Calculated properties

Pu<sub>2</sub>Co intermetallic (No. 189) / PBEsol+SOC / total magnetic moment per atom: 3.05 μB per atom
FePt<sub>2</sub>Co intermetallic (No. 47) / vdW-DF-cx / total magnetic moment per atom: 1.38 μB per atom
CoFe intermetallic (No. 12) / mBEEF / total magnetic moment per atom: 2.11 μB per atom; vs observed: CoFe (phase not stated): saturation moment per atom 2.4 μB (293 K)
Ge<sub>3</sub>S<sub>2</sub>Te<sub>4</sub> (No. 156), (0001) plane strained biaxially by -1% / DFT-LDA / average DOS within approximately ±0.2 eV of the Fermi level: 0.699 states/eV per atom
SrTaNO<sub>2</sub> (No. 46), (001) plane strained biaxially by -1.5% / HSE06 hybrid DFT / longest Sr–neighbour distance in the first coordination sphere: 3.104 angstrom / ε<sub>⊥</sub> (normal to the (001) plane): 0.992 %
KCuPS<sub>4</sub> (No. 82) / mBEEF / total magnetic moment per atom: 0.14 μB per atom
NiRu intermetallic (No. 221), keeping the NiCu lattice / DFT-LDA / average DOS within approximately ±0.2 eV of the Fermi level: 0.916 states/eV per atom / mean carrier speed at the Fermi energy: 4.949 10⁵ m/s / largest atomic spin magnetic moment: 0.000 Bohr magnetons
K<sub>4</sub>InBrCl<sub>4</sub> (No. 8) / HSE06 hybrid DFT / calculated E<sub>g</sub> (direct): 4.053 eV
ordered Mg0.5Zn0.5Te0.125S0.125Se0.75 (Cm, #8) / DFT (PBEsol) / ΔE<sub>f</sub>: -0.90 eV/atom
Ga<sub>3</sub>N<sub>2</sub>As (No. 155) / HSE06 hybrid DFT / calculated energy band gap: 2.45 eV
ruthenium germanide RuGe (No. 62) / vdW-DF3-opt2 / average DOS within approximately ±0.2 eV of the Fermi level: 0.839 states/eV per atom
BaNa<sub>2</sub>GeSSe<sub>3</sub> (No. 8), (001) plane strained biaxially by +2% / DFT (PBEsol) / atomic volume: 26.5 A^3/atom
MnCo4Al5 (P4/mmm) / DFT (PBEsol) / a: 2.820 angstrom / unit-cell parameter c: 14.46 angstrom / density ρ: 6.150 g cm⁻³ / average nearest-neighbour interatomic distance: 2.453 angstrom
hafnium tantalum carbide Hf<sub>4</sub>TaC<sub>5</sub> (No. 87) / MS0 / average DOS within approximately ±0.2 eV of the Fermi level: 0.170 states/eV per atom
1T-PdSe<sub>2</sub> / WC / atomic volume: 19.8 A^3/atom; vs observed: PdSe2 (Pbca): volume 21.20 Å³/atom (diffraction)
chromium boride CrB (No. 63) / AM05 / average DOS within approximately ±0.2 eV of the Fermi level: 0.667 states/eV per atom / mean carrier speed at the Fermi energy: 3.406 10⁵ m/s
Y<sub>2</sub>Pd<sub>4</sub>In<sub>3</sub> intermetallic (No. 164) / SevenNet-l3i5 (machine-learned potential) (remark: without LO-TO splitting) / highest-frequency Γ mode without LO–TO splitting: 159 cm-1
chromium iron gallium nitride Cr<sub>2</sub>FeGaN (No. 123), (001) plane strained biaxially by +2.4% / DFT-LDA / atomic volume: 10.6 A^3/atom
LuIrAl intermetallic (No. 189), -3.6% biaxial strain in (0001), no Poisson relaxation / r2SCAN meta-GGA / average nearest-neighbour interatomic distance: 2.634 angstrom / shortest Ir–X distance (X in the first shell): 2.547 angstrom / longest Ir–neighbour distance in the first coordination sphere: 2.815 angstrom
tungsten germanide WGe<sub>2</sub> (No. 70) / DFT (PBEsol) (remark: doubtful) / optical constant k at λ = 589 nm: 3.465
indium tin oxide InSnO<sub>3</sub> (No. 162) / r2SCAN meta-GGA / θ<sub>D</sub>^el: 310.5 K
lanthanum copper cadmium arsenide LaCuCdAs<sub>2</sub> (No. 156) / PET-OMAD-S (machine-learned potential) / compression modulus: 55 GPa
Zr<sub>2</sub>Ti<sub>2</sub>IrCu intermetallic (No. 123) / r2SCAN-L / average DOS within approximately ±0.2 eV of the Fermi level: 0.567 states/eV per atom
Cd<sub>3</sub>Be<sub>5</sub>S<sub>4</sub>Se<sub>4</sub> (No. 156) / HSE06 hybrid DFT / a: 3.761 angstrom / unit-cell parameter c: 25.58 angstrom / density ρ: 4.380 g cm⁻³ / average nearest-neighbour interatomic distance: 2.255 angstrom / shortest Be–X distance (X in the first shell): 2.064 angstrom / longest Be–neighbour distance in the first coordination sphere: 2.289 angstrom